Calculations on Co6NiTi2Si2 in P3m1, no. 156 with r²SCAN yield a volume of 11.5 Å³/atom. Calculations on TiNbSi4 in F222 with r²SCAN yield a longest distance from Nb to its first shell of neighbours of 2.825 Å. Calculations on cubic Ba2BiTaO6 in Fm-3m, no. 225 (external pressure of 2.5 GPa) with N12-SX yield a theoretical smallest direct gap of 3.858 eV. Experiment gives Ba2BiTaO6 (R-3) a band gap of 3.2 eV (film, 40 nm, optical absorption). Calculations on Mn3FeAl4 in P4/mmm, no. 123 with r²SCAN yield a magnetic moment of 0.97 μB/atom.